Hf2Sn2O (space group P-3m1) was studied in r²SCAN-L, where its calculated bandgap equals 0.0 eV.
Within HSE06 hybrid DFT, Pb2ScNbO6 (space group No. 123) (in the Pb2AlNbO6 lattice) is found to have a calculated bandgap of 2.1 eV. In experiments on unstrained Pb2ScNbO6 (alloy, Pm-3m), the band gap is 3.2 eV (optical absorption edge).